Calculated properties

Q: What does PET-OMat-S (machine-learned potential) give for V5Cr4Ni (No. 123)?
A: The bulk modulus B is 201 GPa.

Task: estimate the PET-OMAD-S (machine-learned potential) result for MgRh3In2 (No. 65).
Answer: bulk modulus B 148 GPa

Q: What does PBEsol give for Nb5IrRh4 (No. 123)?
A: The bulk modulus B is 251 GPa.

Task: estimate the SevenNet-0 (machine-learned potential) result for Co4PtNi8 (No. 12).
Answer: bulk modulus B 234 GPa

Q: What does PET-OMat-S (machine-learned potential) give for ordered ScSi1.5Ge1.5 (No. 12)?
A: The bulk modulus B is 82 GPa.

Task: estimate the PBEsol result for La2YRhPd2Sn3 (No. 38).
Answer: bulk modulus B 101 GPa

Task: estimate the PBEsol result for TaNbO5 (No. 8).
Answer: bulk modulus B 64 GPa

Q: What does r²SCAN give for CoNi2Cu (No. 123)?
A: The bulk modulus B is 200 GPa.

Task: estimate the SevenNet-0+D3(BJ) (machine-learned potential) result for In2GaAl2P3Sb2 (No. 5).
Answer: bulk modulus B 61 GPa

Q: What does PBEsol give for W3Mo2Si10 (I4/mmm)?
A: The bulk modulus B is 227 GPa.

Task: estimate the SevenNet-l3i5 (machine-learned potential) result for TiNbMoZn (P4mm).
Answer: bulk modulus B 155 GPa

Q: What does PET-OMat-S (machine-learned potential) give for AuCu I?
A: The bulk modulus B is 139 GPa.
In the lab, AuCu (alloy, Fm-3m) shows a bulk modulus of 163 GPa ((C11+2C12)/3 from measured elastic constants).

Q: What does SevenNet-l3i5 (machine-learned potential) give for ordered LaP0.25Sb0.75 (No. 65)?
A: The bulk modulus B is 57 GPa.

Q: What does PBEsol give for Ga2Al2PSb2As (No. 25)?
A: The bulk modulus B is 63 GPa.

Q: What does PBEsol give for CaScNi2Al4 (Amm2)?
A: The bulk modulus B is 90 GPa.

Task: estimate the MACE-MPA-0 (machine-learned potential) result for ordered Zr2Al0.25In0.75 (No. 44).
Answer: bulk modulus B 101 GPa

Q: What does SevenNet-l3i5 (machine-learned potential) give for FePdAl2 (No. 123)?
A: The bulk modulus B is 228 GPa.

Task: estimate the r²SCAN result for Rb2CuAgHfTe4 (No. 21).
Answer: bulk modulus B 22 GPa

Q: What does PBEsol give for HfPdSi (P-62m)?
A: The bulk modulus B is 181 GPa.

Task: estimate the MACE-MPA-0 (machine-learned potential) result for LaFe2AsN (No. 63).
Answer: bulk modulus B 82 GPa

Q: What does SevenNet-0 (machine-learned potential) give for VCo4Al5 (No. 123)?
A: The bulk modulus B is 175 GPa.

Q: What does PBEsol give for Mn2Rh3Ge (No. 164)?
A: The bulk modulus B is 218 GPa.

Task: estimate the PBEsol result for scandium aluminate (No. 11).
Answer: bulk modulus B 154 GPa
Measurements on ScAlO3 (GdFeO3-type perovskite, Pnma) find a bulk modulus of 218 GPa (isothermal, from high-pressure compression).

Q: What does rVV10 give for Hf4TeSe3H4I4 (No. 160)?
A: The bulk modulus B is 40 GPa.

Q: What does PET-OMat-S (machine-learned potential) give for CsScS2 (No. 160)?
A: The bulk modulus B is 45 GPa.

Q: What does HSE06 give for Ti5Cu3 (Im-3m)?
A: The bulk modulus B is 127 GPa.

Task: estimate the PET-MAD-S 1.6 (machine-learned potential) result for Nb3Zr3GeSi2 (P-62m).
Answer: bulk modulus B 139 GPa

Task: estimate the PBEsol result for La4AlInO (I4mm).
Answer: bulk modulus B 56 GPa

Task: estimate the MACE-MPA-0 (machine-learned potential) result for CoNi2 (C2/c).
Answer: bulk modulus B 222 GPa

Task: estimate the PBEsol result for MnP-type nickel monosilicide (No. 62).
Answer: bulk modulus B 185 GPa
In experiments on NiSi (Pnma), the bulk modulus is 165 GPa (powder, 300 K, synchrotron X-ray diffraction in a diamond anvil cell).

Task: estimate the SevenNet-l3i5+D3(BJ) (machine-learned potential) result for Sn3S4Se2 (No. 12).
Answer: bulk modulus B 32 GPa

Q: What does SevenNet-0 (machine-learned potential) give for Sc4Al3N7 (No. 160)?
A: The bulk modulus B is 259 GPa.